Calculated properties

With PBEsol ΔSCF, scaled to measurement, we obtain for lithium calcium orthosilicate (Li2CaSiO4) [I-42m, tetragonal] an est. first 4f-to-5d transition energy of Ce(III) in absorption of 3.40 eV. Calculations on WSb2O6 [P21, monoclinic] with r²SCANh yield a formation energy per atom of -1.80 eV atom⁻¹. Calculations on RuTeSe [Pbca, orthorhombic] with DFT (r2SCAN) yield a calculated minimum direct energy gap of 0.97 eV. Calculations on Ba2Cr2Ti4O13 [C2/m, monoclinic] with hybrid DFT (HSE06) yield a calculated minimum direct energy gap of 3.74 eV, a ρ of 4.93 g/cm³ and a formation energy ΔEcp relative to the most competing phases of 2 meV atom⁻¹. Calculations on Sc2Zr10Ga4C7Br [R3m] with DFT (r2SCAN) yield an average volume per atom of 16.3 Å^3/atom. With r²SCANh, we obtain for RuSn [P213, cubic] a calculated minimum direct energy gap of 0.55 eV, a ρ of 10.77 g/cm³ and a formation energy ΔEcp relative to the most competing phases of 66 meV atom⁻¹. Calculations on Sr10(AsO4)6(O2) [P-6] with hybrid DFT (HSE06) yield a calculated minimum direct energy gap of 3.99 eV and a calculated fundamental gap including spin–orbit effects of 3.98 eV. Calculations on YBi2ScO8 [P2/c, monoclinic] with r²SCAN+rVV10 yield a bulk modulus of 115 GPa. With DFT (r2SCAN), we obtain for magnesite (magnesium carbonate) a shear modulus of elasticity of 72 GPa and a Young modulus of 179 GPa. As measured, it has a shear modulus of 68 GPa (Voigt-Reuss-Hill average of ultrasonic constants) and a Young's modulus of 169.7 GPa (magnesite). Calculations on AgTa2Re2O12 [C2, monoclinic] with DFT (r2SCAN) yield an average volume per atom of 13.2 Å^3/atom. With r²SCAN+rVV10, we obtain for Pt3Se2S4 [P3m1, trigonal] a magnetic moment per atom of 0.00 μ_B/atom. Calculations on Na2CuVO4 [Pc, monoclinic] with DFT (r2SCAN) yield a formation energy per atom of -2.03 eV atom⁻¹. Calculations on the LiAl5Sb4Te2(50-2) surface [C2, monoclinic] with r²SCAN+rVV10 yield a surface formation energy of 0.63 J m-2. With r²SCANh, we obtain for Y4Ta11ReO36 [P1, triclinic] a formation energy per atom of -3.22 eV atom⁻¹. With hybrid DFT (HSE06), we obtain for Sc3InO6 [Pcca, orthorhombic] a calculated minimum direct energy gap of 4.92 eV, a ρ of 4.72 g/cm³ and a formation energy ΔEcp relative to the most competing phases of 15 meV atom⁻¹. Calculations on Cd2SiS4 [Pnma, orthorhombic] with evGW0 yield a calculated Eg of 3.24 eV.